When HfZr2Pb3O9 (space group P3m1, No. 156) is calculated with LDA, the calculated band gap is 3.02 eV.
When Ag2ZnGeTe4 (space group I-4) (+3.6% shear strain between [100] and [001]) is calculated with PBEsol+U (remark: doubtful: the gap is so narrow that the bands may be crossed or inverted), the calculated band gap is 0.04 eV.
When MgSn4Se2Te3 (space group R3m, No. 160) (same cell size and shape as Pb4MgSe2Te3) is calculated with HSE06, the calculated band gap is 0.39 eV.
When NiCuRu2 (space group P4mm, No. 99) (same cell size and shape as Ru2PtNi) is calculated with LDA, the calculated band gap is 0.00 eV.
When V2MgO6 (space group C2/m, No. 12) (under uniaxial strain of -3.6% in the [100] direction, other dimensions fixed) is calculated with HSE06 (remark: doubtful: a label or description may not fit the structure that was computed), the calculated band gap is 4.26 eV.
When Cu2CdSiSTe2Se (space group Cm) (+3.6% shear strain between [100] and [010]) is calculated with HSE06, the calculated band gap is 1.26 eV.
When ordered ScZn0.75Cd0.25Sn (space group Imm2, No. 44) is calculated with PBEsol, the calculated band gap is 0.00 eV.
Experiment gives Cu2BaSe2 (Pnma) a band gap of 1.8 eV (powder, 295 K, diffuse reflectance). When Cu2BaSe2 (space group I41/amd, No. 141) is calculated with r2SCAN, the calculated band gap is 1.78 eV.
When ZnY5 (space group P4/mmm, No. 123) is calculated with HSE06, the calculated band gap is 0.00 eV.
When NiCu5Pt2 (space group I4/mmm, No. 139) (ε_biax = +1% in the (100) plane) is calculated with AM05, the calculated band gap is 0.00 eV.
When ZrMg2O4 (space group Pbam, No. 55) is calculated with r2SCAN, the calculated band gap is 4.39 eV.
Measurements on MgGeO3 (Pbca) find an optical gap of 5.68 eV (polycrystal, 295 K, diffuse reflectance). We ran HISS+SOC on clinoenstatite-type MgGeO3 and found that its calculated band gap is 5.70 eV.
Experimentally, unstrained ZnO (P63mc) has a band gap of 3.2 eV (bulk). When rock-salt ZnO (-0.75% strain applied along the [001] axis) is calculated with HSE06, the calculated band gap is 2.63 eV.
When Ca2CuZn3 (space group R-3m) is calculated with HSE06, the calculated band gap is 0.00 eV.
We ran LDA on InRu3Y4 (space group P4/mmm, No. 123) (same cell size and shape as Sc4Ru3In) and found that its calculated band gap is 0.00 eV.
When NiAs-type NbS (space group P63/mmc) (+3% biaxial strain in the (10-10) plane) is calculated with LDA, the calculated band gap is 0.00 eV.